Calculations on Nb2 O6 Pb1 (space group C2/m) with HSE06 hybrid DFT yield a volume of 15 Å³/atom. Measurements on Nb2 O6 Pb1 (R3m) find a volume of 13.62 Å³/atom (diffraction). Calculations on LiZn2ScSe4 (space group I-42m) with r2SCAN meta-GGA yield a volume of 24 Å³/atom. Calculations on As2 Ca1 Cu2 (space group P-3m1) with HSE06 hybrid DFT yield a volume of 19 Å³/atom. Calculations on O4 Rb3 V1 (space group P-43m) with mBEEF yield a volume of 23 Å³/atom. Calculations on Hf3 S8 Zr1 (space group Pm) with rVV10 yield a volume of 23 Å³/atom. Calculations on Cu3 Ni2 Pt2 Ru1 (space group Fmmm) with HSE06 hybrid DFT yield a volume of 13 Å³/atom. With PET-OMat-S (machine-learned potential), we obtain for InGaAsP (space group R3m) a volume of 26 Å³/atom. With DFT-LDA, we obtain for Al1 As1 P1 Sc1 (space group R3m) (ε_biax = -1% in the (11-20) plane) a volume of 23 Å³/atom. Calculations on Cs2NaLuF6 (space group Fm-3m) with r2SCAN meta-GGA yield a volume of 18 Å³/atom. With DFT (PBEsol), we obtain for Al3 Ir1 Mo3 Rh1 (space group P3m1) a volume of 15 Å³/atom. With HSE06 hybrid DFT, we obtain for Au1 Cl3 K4 (space group Pm-3m) a volume of 34 Å³/atom. Calculations on SrAg4 (space group I4/mmm) with HSE06 hybrid DFT yield a volume of 23 Å³/atom. With HSE06 hybrid DFT, we obtain for Cd3 S2 Te2 Zn1 (space group P3m1) a volume of 29 Å³/atom. With GFN1-xTB (tight binding), we obtain for Ge2 Si1 Sn1 (space group Pm) a volume of 26 Å³/atom. Calculations on SnGe (space group Pmma) (at 4 GPa) with PET-OMat-S (machine-learned potential) yield a volume of 28 Å³/atom. With DFT (PBEsol), we obtain for CoSi2 (space group I4/mcm) (at 4.5 GPa) a volume of 12 Å³/atom. In experiments on CoSi2 (Fm-3m) at ambient pressure, the volume is 12.87 Å³/atom (diffraction). With HSE06 hybrid DFT, we obtain for Cl4 Cs2 F2 Mn1 (space group I4/mmm) a volume of 29 Å³/atom. With r2SCAN meta-GGA, we obtain for Ca1 Ge1 S4 Zn1 (space group I-4) a volume of 22 Å³/atom. Calculations on Mo1 Ti1 V2 (space group F-43m) with rSCAN yield a volume of 15 Å³/atom. With vdW-DF-cx, we obtain for Al2 Nb1 (space group P6/mmm) a volume of 16 Å³/atom. With r2SCAN meta-GGA, we obtain for Sc2Hf2O7 (space group C2/m) a volume of 14 Å³/atom. With SCAN+rVV10, we obtain for Mg1 S2 Se2 Zn3 (space group Pm) a volume of 22 Å³/atom. With PET-MAD-S 1.6 (machine-learned potential), we obtain for Pb4 Se3 Te1 (space group C2/m) a volume of 31 Å³/atom. With DFT (PBEsol), we obtain for Ba3Pb2SnS6 (space group C2) a volume of 29 Å³/atom. Calculations on Br4 In1 Rb2 Tl1 (space group P2/m) with DFT (PBEsol) yield a volume of 38 Å³/atom. With SG4, we obtain for C4 Mo1 V4 (space group I4/m) a volume of 10 Å³/atom. Calculations on MoNiSn (space group P63/mmc) with DFT (PBEsol) yield a volume of 15 Å³/atom. With BEEF-vdW, we obtain for Al1 As1 Ga2 Sb2 (space group P3m1) a volume of 28 Å³/atom. With DFT (PBEsol), we obtain for Al1 F6 Li1 Rb2 (space group Fm-3m) a volume of 13 Å³/atom. Calculations on Al3 Ga1 P2 Sb2 (space group P-4m2) (uniaxial [001] strain of +2%) with PET-OMat-S (machine-learned potential) yield a volume of 25 Å³/atom. With PET-OMat-S (machine-learned potential), we obtain for Pb5S4Se (space group C2/m) a volume of 28 Å³/atom. Calculations on Ir1 Li2 Sb1 (space group F-43m) with r2SCAN-L yield a volume of 15 Å³/atom.